DFT results

When BeCu2SiTe4 in I-42m, no. 121 is calculated with mBEEF, the mean electron mass is 0.27 electron masses.
We ran r²SCAN on Ti2RuZn in P4/mmm, no. 123 ([001] axis strained uniaxially by +2%) and found that its volume is 14.9 Å³ per atom.
We ran PBEsol on MgAl2SeS2Te in P1 (remark: without LO-TO splitting) and found that its top optical phonon is 425 cm⁻¹.
When TaSiBi in P4/nmm, no. 129 is calculated with PBEsol, the density is 12.07 g/cm³, the mean distance to the nearest neighbour is 2.729 Å, the lattice constant a is 3.713 Å, the lattice constant c is 8.338 Å and the mean distance from the Bi site to its 9 nearest neighbours is 3.139 Å.
When Ca6Mg2Cu3Ag in I4mm, no. 107 is calculated with r2SCAN+SOC, the volume is 25.6 Å³ per atom.
We ran PBEsol on ordered Ca4NBiTe0.5Se0.5 in Amm2, no. 38 and found that its bulk modulus is 48 GPa.
When Ba3Sc4O9 in R-3, no. 148 (+1.5% isotropic strain within the (11-20) plane) is calculated with DD-r2SCANH, the calculated smallest direct gap is 6.090 eV.
We ran CAM-B3LYP on Mg2TiO4 in C2/m, no. 12 (lattice fixed to that of Mg2ZrO4) and found that its calculated band gap is 7.21 eV.
When InAlS3 in R3c, no. 161 ([0001] axis strained uniaxially by -1.5%) is calculated with PBEsol, the lowest optical phonon at the zone centre (negative if imaginary) is 86.29 cm⁻¹, the mean lattice thermal conductivity at 300 K is 4.187 W/(m K), the lattice thermal conductivity across the c axis at 300 K is 3.824 W/(m K), the lattice thermal conductivity along the c axis at 300 K is 4.914 W/(m K) and the mean lattice thermal conductivity at 300 K with a single isotope of each element is 4.196 W/(m K).
We ran r²SCAN on CsZn4P2As in P4/mmm (remark: without LO-TO splitting) and found that its top optical phonon is 312 cm⁻¹.
We ran LDA on ScBi3Se4Te2 in Cm, no. 8 (remark: doubtful: it includes the strain energy of another functional's geometry) and found that its energy of formation is -0.57 eV per atom.
We ran TASK on Ba2LaRuO6 in P-1 (+0.5% biaxial strain in the (100) plane) (remark: not the ground state) and found that its largest spin moment on one atom is 2.176 μB. Experiment gives unstrained Ba2LaRuO6 (P-1) an ordered moment of 1.96 μB (powder, for Ru, neutron diffraction).
When Zr2PbGeS6Se2 in Cm (at 4.5 GPa) is calculated with LAK, the calculated smallest direct gap is 0.854 eV.
When ordered Na0.5Li0.5TaS2 in P-3m1, no. 164 is calculated with DD-PBE0, the calculated smallest direct gap is 1.949 eV.
We ran r²SCAN on rock-salt ScN in Fm-3m, no. 225 (-1.5% isotropic strain within the (110) plane) (remark: without LO-TO splitting) and found that its top optical phonon is 348 cm⁻¹. Experimentally, ScN (Fm-3m) has a highest zone-centre phonon of 340.7 cm⁻¹ (film, spectroscopic ellipsometry).
We ran r2SCAN+D3(BJ) on 1T-NbTe2 (uniaxial strain ∥ [11-20]: +2.25%, transverse dimensions constant) and found that its mean distance to the nearest neighbour is 2.797 Å, its shortest distance from Nb to its first shell of neighbours is 2.797 Å and its longest distance from Nb to its first shell of neighbours is 2.809 Å.
We ran r²SCAN on MgAl2O4 in Imma, no. 74 and found that its calculated smallest direct gap is 5.655 eV.
When KAsS2 in P-3m1, no. 164 is calculated with SCAN, the calculated smallest direct gap is 1.932 eV.
When Y2AlSi2 in Immm, no. 71 (-0.5% isotropic strain within the (001) plane) is calculated with PBEsol, the volume is 19.7 Å³ per atom. In the lab, unstrained Y2AlSi2 (Immm) shows a volume of 20.17 Å³/atom (diffraction).
We ran rev-vdW-DF2 on AsP5 in Cm and found that its lowest optical phonon at the zone centre (negative if imaginary) is 87.19 cm⁻¹, its mean lattice thermal conductivity at 300 K is 14.06 W/(m K) and its mean lattice thermal conductivity at 300 K with a single isotope of each element is 14.06 W/(m K).
When BaVNiP2 in I-4m2, no. 119 (+1.6% isotropic strain within the (110) plane) is calculated with HSE06, the calculated band gap is 0.00 eV.
We ran r2SCAN-L on MgC2 in P6/mmm (on the lattice of MgB2) and found that its calculated band gap is 0.00 eV.
When SrNiZnGa in R3m, no. 160 is calculated with PBEsol, the volume is 20.6 Å³ per atom.
When ordered Ba0.25Sr0.75CuSb in C2/m, no. 12 is calculated with rev-vdW-DF2, the density of states within about 0.4 eV of the Fermi level is 0.212 states/eV per atom.